Simulation summary

Crystal; Symmetry; Case; Method; Remark; Computed band gap Eg [eV]; expt.
orthorhombic Sc2TaNbO8; Immm; -; LDA; -; 2.22; -
orthorhombic InB2P3 (100); Imm2; 3.4 Å film; GGA-PBEsol; -; 1.48; -
orthorhombic hafnium(IV) silicate (010); Cmmm; 6.5 Å film; HSE06@PBE; -; 4.00; bulk HfSiO4 (amorphous): band gap 6.0 eV
monoclinic Pt6NiPdSi8; Cm; -; r²SCAN+rVV10; -; 0.00; -
hexagonal Ag3Cd (0001); P63/mmc; 4.7 Å film; GGA-PBEsol; -; 0.00; -
tetragonal ordered ZnTe0.5Se0.5; P-4m2; -; GGA-PBE; -; 0.86; ZnTe0.5Se0.5 (alloy, F-43m): band gap 2.3 eV
monoclinic hafnium(IV) oxide (001); P21/c; 5.2 Å film; HSE06@PBE; -; 6.10; bulk HfO2 (P21/c): band gap 5.9 eV
SnGeSe2S2; -; ultrathin sheet; HSE06@PBE; -; 1.04; -
gamma-phosphorus(V) nitride; Imm2; -; HSE06@PBE; -; 4.11; P3N5 (amorphous): optical gap 5.1 eV (film, approximate value)
orthorhombic ZnSiN2; Pna21; (100) surface, 10.5 Å film; HSE06@PBE; -; 3.48; -
2H-stannic sulfide; P-3m1; ultrathin sheet, 4 layers; LDA (VWN); -; 1.23; SnS2 (P-3m1): band gap 2.27 eV (monolayer)
hexagonal ordered In0.5Ga0.5Se; P63mc; ultrathin sheet, 3 layers; HSEsol; -; 1.47; -
cubic Ba2AgSb (110); Fm-3m; 11.8 Å film; HSE06@PBE; -; 0.61; -
2H-tungsten(IV) telluride; P63/mmc; ultrathin sheet, 3 layers; PBE0@PBE; -; 1.95; WTe2 (1T', 6-layer polytype): band gap 0.06 eV (quantum spin Hall monolayer on bilayer graphene/6H-SiC, ARPES)
orthorhombic ordered Ga0.2Al0.8Sb; Imm2; -; GGA-PBEsol; -; 0.90; Ga0.2Al0.8Sb (alloy, F-43m): band gap 1.49 eV (300 K, cast ingot, p-type 8.6e17 to 2.8e18 cm-3, optical)
tetragonal SiC3; P-4m2; -; GFN1-xTB (tight binding); -; 1.99; -
tetragonal ordered Na0.5Li0.5H; P4/mmm; -; GGA-PBE; -; 3.73; -
tetragonal MgCdGe2As4; I-4; -; PBE0; -; 1.69; -
tetragonal Si5C (100); I-4m2; 7.1 Å film, hydrogen-capped; LDA; doubtful: the gap is so narrow that the bands may be crossed or inverted; 0.07; -
monoclinic Cs2O6BrCl; Cm; -; HSE06@PBE; -; 5.61; -
zinc-blende magnesium monoxide; -; -; HSE06@PBE; -; 5.07; MgO (phase not stated): band gap 7.8 eV (bulk value, approximate)
rhombohedral In2AlGaO6; R3; -; r²SCAN; -; 2.87; -
orthorhombic LaGaSb2 (110); C2221; 4.3 Å film; GGA-PBEsol; -; 0.00; -
orthorhombic InGa2As3 (010); Imm2; 18.7 Å film; GGA-PBEsol; -; 0.46; -